NH6AsO4 (I-42d): calculated and measured properties

Density. Calculations give 2.36 g/cm³ with DFT (r2SCAN) and 2.27 g/cm³ with hybrid DFT (HSE06). In the lab it is 2.311 g/cm³ (tetragonal) and 2.31 g/cm³ (single crystal).

Lattice constant c. Calculations give 8.425 Å with DFT-PBE, 7.859 Å with MS2, 7.863 Å with HSE06+D3, 8.918 Å with revPBE, 7.698 Å with DFT (LDA), 7.761 Å with revPBE+D3, 8.285 Å with PBE0, 7.867 Å with vdW-DF-cx, 8.155 Å with DFT-PBEsol, 8.291 Å with hybrid DFT (HSE06), 7.652 Å with r2SCAN+D3, 7.799 Å with DFT (r2SCAN), 7.614 Å with LAK and 7.606 Å with r2SCAN+rVV10. Experiment gives 7.729 Å (298 K) and 7.76 Å (H2_2 (KH2PO4 type)).

Lattice constant a. Calculations give 7.774 Å with vdW-DF2, 7.564 Å with r2SCANh, 7.508 Å with HSE06+D3, 7.617 Å with optB86b-vdW, 7.45 Å with HSEsol, 7.583 Å with DFT (r2SCAN), 7.577 Å with r2SCAN+rVV10, 7.555 Å with DFT-PBE, 7.488 Å with DFT-PBEsol, 7.495 Å with PBE0, 7.453 Å with DFT (LDA), 7.58 Å with PBE+D3, 7.571 Å with r2SCAN+D4 and 7.496 Å with hybrid DFT (HSE06). Experiment gives 7.702 Å (diffraction), 7.694 Å (tetragonal, paraelectric, 298 K), 7.72 Å (H2_2 (KH2PO4 type)) and 7.698 Å.

Volume. Calculations give 9.39 Å³/atom with revPBE+D3, 9.35 Å³/atom with vdW-DF3-opt2, 10.67 Å³/atom with RPBE, 9.14 Å³/atom with r2SCAN+D3, 9.93 Å³/atom with AM05, 9.45 Å³/atom with PBE+D3, 9.25 Å³/atom with r2SCAN0, 10.02 Å³/atom with DFT-PBE, 8.91 Å³/atom with DFT (LDA), 9.3 Å³/atom with r2SCANh, 9.34 Å³/atom with DFT (r2SCAN), 9.7 Å³/atom with PBE0, 9.53 Å³/atom with DFT-PBEsol and 9.35 Å³/atom with HSEsol. Experiment gives 9.53 Å³/atom (diffraction).

Formation energy. Calculations give -0.931 eV/atom with DFT (r2SCAN), -0.794 eV/atom with vdW-DF2, -0.89 eV/atom with DFT-PBE, -0.944 eV/atom with HSE06+D3, -0.891 eV/atom with MS2, -0.801 eV/atom with BLYP, -0.919 eV/atom with PBE0, -0.994 eV/atom with HSEsol, -0.961 eV/atom with r2SCAN+rVV10, -0.774 eV/atom with revTPSS, -0.919 eV/atom with hybrid DFT (HSE06), -1.16 eV/atom with DFT (LDA), -0.903 eV/atom with rVV10 and -0.983 eV/atom with DFT-PBEsol. Measurements give -1064.1 kJ/mol, or -0.91905 eV/atom (formation enthalpy, single crystal, 298.15 K), -251.47 kcal/mol, or -0.90873 eV/atom (formation enthalpy, 298 K), -1059.8 kJ/mol, or -0.91534 eV/atom (formation enthalpy, single crystal, 298.15 K) and -1052 kJ/mol, or -0.9086 eV/atom (formation enthalpy, 298 K).